Formula; Symmetry; System; Functional; Remark; Total magnetic moment per atom [Bohr magnetons per atom]; experiment
lanthanum nickel sulfide (La2NiS4); I4/mmm, tetragonal; -; PBE; -; 0.14; -
L10 PdNi(110) surface; -; 9.4 Å thick; PBEsol; -; 0.57; -
Ni-Fe compound NiFe; P4/mmm, tetragonal; -; PBE; -; 1.57; Fe0.5Ni0.5 (alloy, Fm-3m): saturation moment per atom 1.69 μB (experimental value quoted from Swartzendruber et al.)
Heusler VNi2Sn; Fm-3m; -; PBE; -; 0.16; -
V-Mn-Co compound V2MnCo; P4/mmm, tetragonal; (110) surface plane, 6.1 Å thick; r2SCAN; doubtful; 0.10; -
α-Sr2VO4; I4/mmm; (001) surface, 6.3 Å film; PBE; -; 0.11; -
WRuO4; -; (100) film, about 10 Å thick ({110} on the underlying tetragonal axes), with Se for the outermost O; r2SCAN+rVV10; -; 0.14; -
MnFeNi2; I-4m2; (100) surface, 5.3 Å film; PBE; -; 1.97; -